DFT results

Q: What does PET-MAD-S 1.6 (machine-learned potential) give for θ-aluminium oxide (1 1 0) (8.5 Å film)?
A: The specific surface energy is 2.15 J/m².
As measured, Al2O3 (phase not stated) has a mean surface energy of 0.9 J/m².

Task: estimate the GW (G0W0@PBE) result for vacancy-ordered double perovskite rubidium hexachlorostannate(IV) (Fm$\bar{3}$m).
Answer: calculated band gap 5.03 eV
Experimentally, Rb2SnCl6 (Fm-3m) has an optical gap of 4.42 eV (powder, diffuse reflectance).

Task: estimate the optB86b-vdW result for ordered RbTa$_{0.5}$Nb$_{0.5}$O$_3$ (I4mm).
Answer: calculated band gap 1.93 eV

Q: What does DFT (PBE) give for Si$_2$GeN$_4$ (P1) (remark: doubtful: it includes the strain energy of another functional's geometry)?
A: The Ge$_3$N$_4$–Si$_3$N$_4$ mixing energy (P31c endmembers as reference) is 6.732 meV/atom.

Q: What does MACE-MPA-0 (machine-learned potential) give for YSc$_4$GaN$_6$ (C2)?
A: The formation enthalpy is -1.53 eV per atom.

Task: estimate the DFT (PBEsol) result for BiYO$_2$Te (1 0 0) (I4mm) (3.9 Å film).
Answer: ionization potential (IP) 4.50 eV

Task: estimate the DFT (PBEsol) result for neutral V$_{\mathrm{Al}}$ (site 2 of 3) in ordered Ga$_{0.5}$Al$_{0.5}$N (P3m1) (48-atom cell) (remark: doubtful: the moment doesn't fit the electron count, so bands are partly filled on this k-mesh).
Answer: total spin moment m$_s$ of the cell 2.692 Bohr magnetons and largest atomic spin magnetic moment 0.425 Bohr magnetons

Q: What does DFT (PBE) give for In$_3$NAsSb (P3m1)?
A: The a-axis lattice constant is 4.172 Å, the c lattice constant is 10.65 Å, the ρ is 5.740 g cm⁻³, the avg. NN distance r$_{NN}$ is 2.474 Å and the minimum atomic pair distance r$_{min}$ is 2.184 Å.

Task: estimate the DFT (PBEsol) result for a (001) slab of SiO$_2$ (silicon(IV) oxide) (about 9 Å thick).
Answer: ionization potential (IP) 8.10 eV

Task: estimate the r2SCAN meta-GGA result for Br$_{\mathrm{Se}}$ (site 1 of 2) in Cd$_3$S$_2$Se (P3m1) (1 in 6).
Answer: a-axis lattice constant 4.238 Å, c lattice constant 20.87 Å, average bond length at the dopant site (4 nearest neighbors) 2.887 Å and per-atom volume change ΔV/V$_0$ 1.748 %

Task: estimate the DFT-LDA result for ordered CuIn$_{0.5}$Al$_{0.5}$O$_2$ (C2/m).
Answer: electron effective mass 0.55 mₑ

Q: What does DFT-LDA give for a two-dimensional (2D) nanosheet of ordered Zr$_{0.5}$Ti$_{0.5}$SnS$_4$?
A: The work function Φ is 6.55 eV.

Task: estimate the MACE-MPA-0 (machine-learned potential) result for CuPt (P4/mmm).
Answer: modulus of rigidity (Hill average) 62.64 GPa, VRH Young's modulus 167.5 GPa, Hill-averaged Poisson ratio 0.337, isotropic aggregate V$_P$ 4.054 km s⁻¹, polycrystalline transverse sound velocity 2.010 km s⁻¹ and Debye characteristic temperature from elastic data 279.7 K
When CuPt (R-3m) is measured, the Debye temperature is 313.6 K (calorimetric, specific heat below 30 K).

Task: estimate the r2SCAN+rVV10 result for V$_2$Cl (0 0 1) (C222) (17.2 Å film).
Answer: work function Φ 4.57 eV

Q: What does DFT (PBE) give for the (010) surface of TaWGe2Si2 (Amm2) (7.0 Å film) (remark: doubtful: it includes the strain energy of another functional's geometry)?
A: The specific surface energy is 1.91 J/m².

Task: estimate the DFT-LDA result for anti-CdI2-type dititanium monoxide (10$\bar{1}$0) (7.7 Å film).
Answer: specific surface energy 3.08 J/m²

Q: What does r2SCAN+D3(BJ) give for a two-dimensional (2D) nanosheet of Bi$_2$Te$_3$ (dibismuth tritelluride) (R$\bar{3}$m) (2 layers)?
A: The conduction band minimum below the vacuum level is 4.34 eV.
As measured, Bi2Te3 (R-3m) has an electron affinity of 5.2 eV.

Task: estimate the DFT (PBEsol) result for neutral V$_{\mathrm{Ga}}$ in ordered In$_{0.5}$Ga$_{0.5}$N (Pmc2$_1$) (32-atom cell, from the pure elements).
Answer: defect formation enthalpy ΔH$_f$ 7.58 eV

Task: estimate the PET-OMAD-S (machine-learned potential) result for wurtzite indium monophosphide (10$\bar{1}$0) (P6$_3$mc) (14.4 Å film).
Answer: specific surface energy 0.61 J/m²
Measurements on InP (F-43m) find a surface energy of 0.86 J/m² ((110) face, fracture surface energy).

Task: estimate the MACE-MPA-0+D3(BJ) (machine-learned potential) result for La2ScAlO6 (R-3).
Answer: formation enthalpy -3.67 eV per atom

Q: What does PBE+D3(BJ) give for SrCa$_2$F$_6$ (1 1 0) (Immm) (9.8 Å film)?
A: The ionization potential (IP) is 7.83 eV.

Task: estimate the PBE+D3 result for a two-dimensional (2D) nanosheet of ordered SnS$_{1.5}$Se$_{0.5}$ (Cm) (2 layers) (remark: doubtful).
Answer: conduction band minimum below the vacuum level 5.11 eV

Task: estimate the PBE+D3(BJ) result for I$_{\mathrm{Te}}$ in ordered In$_{0.5}$Ga$_{0.5}$Se$_{0.5}$Te$_{0.5}$ (P$\bar{6}$m2) (1 in 8).
Answer: a-axis lattice constant 4.051 Å, c lattice constant 16.63 Å, average bond length at the dopant site (3 nearest neighbors) 2.968 Å and per-atom volume change ΔV/V$_0$ 0.606 %

Q: What does DFT (PBEsol) give for Ta$_2$Nb$_2$C$_3$ (11$\bar{2}$0) (R3m) (7.8 Å film)?
A: The near-Fermi-level density of states (DOS, window half-width ≈ 0.2 eV) is 0.672 states/eV per atom.

Q: What does DFT (PBEsol) give for the (10-10) surface of wurtzite CdO (P63mc) (15.7 Å film)?
A: The conduction band minimum below the vacuum level is 5.50 eV.

Task: estimate the MACE-MPA-0 (machine-learned potential) result for Br substituting for S in PtSSe (P-3m1) (1 in 8) (remark: doubtful: it includes the strain energy of another functional's geometry).
Answer: substitution energy E$_{sub}$ 0.10 eV

Task: estimate the optB88-vdW result for neutral Sb$_{\mathrm{In}}$ in InBNSb (R3m) (28-atom cell).
Answer: near-Fermi-level density of states (DOS, window half-width ≈ 0.4 eV) 0.170 states/eV per atom

Task: estimate the DFT-LDA result for neutral V$_{\mathrm{Ga}}$ (site 1 of 2) in ordered CuIn$_{0.25}$Ga$_{0.75}$O$_2$ (C2/m) (32-atom cell).
Answer: mean radial shift ⟨Δr⟩ of the defect's first neighbours (negative if inward) 0.163 Å and maximum change in position of a host atom 0.222 Å

Q: What does PBE+D3(BJ) give for ordered Cd$_{0.5}$Zn$_{0.5}$S (11$\bar{2}$0) (R3m) (6.0 Å film) (remark: doubtful: it includes the strain energy of another functional's geometry)?
A: The specific surface energy is 0.57 J/m².

Q: What does HSE06@PBE give for a two-dimensional (2D) nanosheet of W$_3$S$_3$TeSe$_2$ (Cm) (2 layers) (remark: doubtful)?
A: The ionization potential (IP) is 5.96 eV.

Q: What does DFT (PBEsol) give for neutral Ta$_{\mathrm{Nb}}$ in ordered Ta$_{0.5}$Nb$_{0.5}$C (P$\bar{6}$m2) (32-atom cell) (remark: doubtful: the k-mesh, or the interpolation on it, may be too coarse)?
A: The near-Fermi-level density of states (DOS, window half-width ≈ 0.4 eV) is 0.387 states/eV per atom.

Task: estimate the DFT (PBE) result for TiMo$_4$ (1 1 0) (I4/m) (5.0 Å film).
Answer: calculated band gap 0.00 eV